Computed values

Compound & Symmetry & Case & experimental value & Method & Remark & Magnetic moment [μB per atom] \\
\hline
FeMn$_{2}$Te$_{3}$ & R32, No. 155 & - & - & DFT (PBE) & - & 1.60 \\
NiTmAs & F$\bar{4}$3m, No. 216 & in the TmNiSb lattice & - & r2SCAN meta-GGA & - & 0.63 \\
VReSe4 & P-6m2 & - & - & r2SCAN meta-GGA & - & 0.24 \\
Pb$_{12}$CuNi$_{2}$Gd$_{3}$ & P$\bar{6}$2m, No. 189 & - & - & PBE+U & - & 0.41 \\
CuCo & P4/nmm, No. 129 & - & - & optB88-vdW & - & 0.76 \\
Mn$_{2}$Na$_{2}$PAs & P4mm, No. 99 & spin-polarized, FM & - & r2SCAN meta-GGA & - & 0.76 \\
MnIr$_{3}$N & Pm$\bar{3}$m, No. 221 & in the Ir$_{3}$CdN lattice & - & PW91 & - & 0.96 \\
V$_{3}$ZrO$_{8}$ & C2/m, No. 12 & -3% strain applied along the [010] axis & - & DFT (PBEsol) & - & 0.25 \\
Co$_{2}$Fe$_{2}$Mn & Fmmm, No. 69 & +2.25% equibiaxial strain in (001), other strain components zero & - & DFT (PBE) & - & 2.17 \\
Al1 Bi2 Fe1 O6 & C2/m & at 2 GPa & - & DFT (PBEsol) & doubtful & 0.25 \\
FeInCd$_{2}$O$_{5}$ & P6$_{3}$/mmc, No. 194 & - & - & PBE+U & - & 0.56 \\
AgCrSe$_{2}$ (silver chromium diselenide) & R3m, No. 160 & under biaxial strain of +1% in the (0001) plane & unstrained AgCrSe2 (hexagonal delafossite-type, polar R3m): saturation moment per atom 0.7 μB (single crystal, in a saturating field, pulsed-field magnetization) & DFT-LDA & - & 0.75 \\
Ni (nickel) & - & - & saturation moment per atom 0.604 μB (fcc, 0 K) & DFT-LDA & - & 0.60 \\
VSi$_{5}$C$_{6}$ & P3m1, No. 156 & - & - & RPBE & - & 0.07 \\
Sr2RuBiO6 & Fm-3m & - & - & DFT-LDA & not the ground state & 0.29 \\
Mn$_{6}$Fe$_{3}$GeSi$_{2}$ & P$\bar{3}$m1, No. 164 & under biaxial strain of -1.5% in the (0001) plane & - & LAK & - & 1.96 \\
BiVAs2Cl2 & Pm & - & - & DFT (PBE) & - & 0.31 \\
BiAlAg$_{2}$Co$_{2}$ & P3m1, No. 156 & - & - & DFT (PBE) & doubtful & 0.39 \\
ScBi2FeO6 & R3 & +1.5% biaxial strain in the (0001) plane & - & HSE06 hybrid DFT & not the ground state & 0.50 \\
Al$_{7}$Co$_{3}$Ti$_{6}$ & Pmm2, No. 25 & pressurized to 15 GPa & - & DFT (PBEsol) & - & 0.00 \\
Mn$_{4}$NbBaO$_{8}$ & P4/m, No. 83 & - & - & r2SCAN meta-GGA & - & 0.00 \\
PdCo & P$\bar{6}$m2, No. 187 & -2.4% strain applied along the [11$\bar{2}$0] axis & unstrained PdCo (Fm-3m): saturation moment per atom 1.16 μB (extrapolated to 0 K and infinite field, magnetic induction) & DFT-LDA & - & 1.08 \\
CrTiN2 & P4/mmm & -1% uniaxial strain along [001] & - & DFT (PBE) & - & 0.62 \\
Zn$_{8}$Mn$_{4}$La & I4/mmm, No. 139 & - & - & DFT (PBE) & - & 0.78 \\